Simulation summary

PBE+D3(BJ) gives SnF4 (space group I4/mmm, no. 139) a calculated widest gap in the density of states around EF of 3.219 eV and a calculated occupied-unoccupied gap of 3.219 eV.

HSE06@PBE gives In3GaTeSe3 (space group P3m1, no. 156) a calculated widest gap in the density of states around EF of 0.550 eV and a calculated occupied-unoccupied gap of 0.550 eV.

HSE06 predicts that ScAl3O6 (space group R3, no. 146) has a calculated widest gap in the density of states around EF of 7.067 eV and a calculated occupied-unoccupied gap of 7.067 eV.

r²SCAN0 gives a neutral vacant oxygen site (next to 1 Sn and 1 Ti) in Ba2SnTiO6 (space group Amm2, no. 38) (supercell of 30 atoms) a calculated widest gap in the density of states around EF of 2.974 eV and a calculated occupied-unoccupied gap of 2.974 eV.

HSE06@PBE gives carbon on the nitrogen site in GaBNP (space group P-6m2, no. 187) (substitution level 1/9) a calculated widest gap in the density of states around EF of 0.653 eV, a calculated occupied-unoccupied gap of 0.653 eV, a total spin moment per cell of 1.004 Bohr magnetons and a largest local spin magnetic moment μ_spin of 0.217 Bohr magnetons.

HSE06@PBE predicts that neutral antisite selenium on the sulfur sublattice (site 1 of 4) in W2MoS4Se2 (space group Cm, no. 8) (supercell of 27 atoms) has a calculated widest gap in the density of states around EF of 1.228 eV and a calculated occupied-unoccupied gap of 1.228 eV.

HSE06 gives carbon on the nitrogen site (next to 3 Ga and 3 Sc) in YScGaN3 (space group P3m1, no. 156) (substitution level 1/12) (remark: doubtful) a calculated widest gap in the density of states around EF of 0.534 eV and a total spin moment per cell of 0.999 Bohr magnetons.

PBEsol gives In substituting for Zn (site 2 of 3) in MgZnO2 (space group Cm) (1 in 9) a calculated widest gap in the density of states around EF of 1.410 eV and a calculated occupied-unoccupied gap of 0.000 eV. As measured, MgZnO2 (alloy, P63mc) has a band gap of 4.5 eV (film).

PBE0@PBE gives neutral antisite mercury on the zinc sublattice (site 1 of 4) in HgZn4Te5 (space group Cm, no. 8) (supercell of 30 atoms) (remark: doubtful) a calculated widest gap in the density of states around EF of 1.711 eV.

vdW-DF gives indium on the aluminum site (site 4 of 5) in GaAl5As6 (space group P3m1, no. 156) (substitution level 1/15) a calculated widest gap in the density of states around EF of 1.224 eV and a calculated occupied-unoccupied gap of 1.224 eV.

HSE03 gives CdZnSe2 (space group Pmc21, no. 26) a calculated widest gap in the density of states around EF of 1.604 eV and a calculated occupied-unoccupied gap of 1.604 eV. Experiment gives CdZnSe2 (alloy, F-43m) a band gap of 2.1 eV (experimental value quoted from Adachi's 2009 compilation).

LDA gives bismuth on the magnesium site (next to 4 S) in Cd2Mg2S3Se (space group Pmm2, no. 25) (doped with 12.5% bismuth) (remark: doubtful) a calculated widest gap in the density of states around EF of 1.603 eV.

r²SCANh predicts that a neutral vacant scandium site in ScAlN2 (space group P-4m2, no. 115) (supercell of 32 atoms) has a calculated widest gap in the density of states around EF of 1.326 eV, a calculated occupied-unoccupied gap of 1.055 eV, a total spin moment per cell of 3 Bohr magnetons and a largest local spin magnetic moment μ_spin of 0.481 Bohr magnetons.

HSE06 gives a neutral vacant manganese site in Ba2MnO3 (space group C2/c, no. 15) (supercell of 24 atoms) (remark: not the ground state) a calculated widest gap in the density of states around EF of 1.649 eV, a calculated occupied-unoccupied gap of 1.649 eV, a total spin moment per cell of 13 Bohr magnetons and a largest local spin magnetic moment μ_spin of 3.799 Bohr magnetons.

revPBE gives BaSrTi2O6 (space group Cm, no. 8) a calculated widest gap in the density of states around EF of 2.127 eV and a calculated occupied-unoccupied gap of 2.127 eV. In the lab, Ba0.5Sr0.5TiO3 (alloy, Pm-3m) shows an optical gap of 3.96 eV (film).

LDA predicts that tin on the arsenic site in CaAs2O6 (space group P-31m, no. 162) (substitution level 1/6) has a calculated widest gap in the density of states around EF of 3.409 eV and a calculated occupied-unoccupied gap of 0.000 eV.

PBEsol gives a 2D form of W2S3Se a calculated widest gap in the density of states around EF of 1.838 eV and a calculated occupied-unoccupied gap of 1.838 eV.

HSE06 gives CdZn5S6 (space group P3m1, no. 156) a calculated widest gap in the density of states around EF of 2.663 eV and a calculated occupied-unoccupied gap of 2.663 eV.

PBEsol gives Rb substituting for K in KI (space group Fm-3m) (1 in 16) a calculated widest gap in the density of states around EF of 3.852 eV and a calculated occupied-unoccupied gap of 3.852 eV. In experiments on undoped KI (rocksalt, Fm-3m), the band gap is 6.0 eV.

LDA predicts that neutral oxygen in an interstitial position in β-InSe (-4.5% biaxial strain in the (0001) plane, 32-atom supercell) has a calculated widest gap in the density of states around EF of 0.791 eV and a calculated occupied-unoccupied gap of 0.791 eV. In the lab, InSe (P63/mmc) shows a band gap of 1.34 eV (as the energy of the lowest free exciton, at 17 K, by optical absorption, on a single crystal).

PBE predicts that a neutral vacant phosphorus site (site 1 of 3) in Al2PAs (space group Pm, no. 6) (supercell of 24 atoms) has a calculated widest gap in the density of states around EF of 0.373 eV and a calculated occupied-unoccupied gap of 0.000 eV.

r2SCAN predicts that the neutral silicon self-interstitial in Mg2SnSiN4 (space group I-4, no. 82) (supercell of 32 atoms) has a calculated widest gap in the density of states around EF of 1.197 eV and a calculated occupied-unoccupied gap of 1.197 eV.

r2SCAN predicts that a 2D form of CdI2 (biaxially strained in-plane by +1%) has a calculated widest gap in the density of states around EF of 2.901 eV and a calculated occupied-unoccupied gap of 2.901 eV.

r2SCAN gives oxygen on the nitrogen site (site 1 of 5) in GaAl4N5 (space group R3m, no. 160) (doped with 20% oxygen) (remark: doubtful: the moment doesn't fit the electron count, so bands are partly filled on this k-mesh) a calculated widest gap in the density of states around EF of 0.279 eV and a calculated occupied-unoccupied gap of 0.000 eV.

HSE06@PBE predicts that a neutral vacant sulfur site (next to 1 Cd and 3 Zn) in MgCd2ZnS4 (space group P3m1, no. 156) (supercell of 32 atoms) has a calculated widest gap in the density of states around EF of 2.130 eV and a calculated occupied-unoccupied gap of 2.130 eV.

r2SCAN predicts that nitrogen on the oxygen site (4-fold site) in SnSiO4 (space group Cmmm, no. 65) (doped with 3.12% nitrogen) has a calculated widest gap in the density of states around EF of 2.191 eV and a calculated occupied-unoccupied gap of 2.191 eV.

HSE06 gives Pb substituting for Al in wurtzite AlP (space group P63mc) (1 in 18) a calculated widest gap in the density of states around EF of 1.063 eV, a calculated occupied-unoccupied gap of 0.208 eV and a largest local spin magnetic moment μ_spin of 0.128 Bohr magnetons. Measurements on undoped AlP (F-43m) find a band gap of 2.45 eV (300 K).

PBE gives bismuth on the lead site in Pb2ZrTiO6 (space group Pmm2, no. 25) (doped with 25% bismuth) a calculated widest gap in the density of states around EF of 2.376 eV and a calculated occupied-unoccupied gap of 0.000 eV.

PBE0@PBE gives In3Ga5N8 (space group P3m1) a calculated widest gap in the density of states around EF of 1.912 eV and a calculated occupied-unoccupied gap of 1.912 eV.

LDA predicts that a neutral vacant nitrogen site (site 1 of 3) in Lu3In2N5 (space group C2/m, no. 12) (supercell of 30 atoms) (remark: doubtful) has a calculated widest gap in the density of states around EF of 1.036 eV.

HSE06@PBE gives Be3CdS2Te2 (space group R3m, no. 160) a calculated widest gap in the density of states around EF of 2.101 eV and a calculated occupied-unoccupied gap of 2.101 eV.

PBEsol gives chlorine on the tellurium site in cinnabar HgTe ((0001)-oriented, in-plane biaxial strain of +2.25%, 1 of 12 sites doped) a calculated widest gap in the density of states around EF of 0.267 eV and a calculated occupied-unoccupied gap of 0.000 eV. When undoped HgTe (zincblende, F-43m) is measured, the band gap is 0.0 eV (298 K, zero-gap, direct).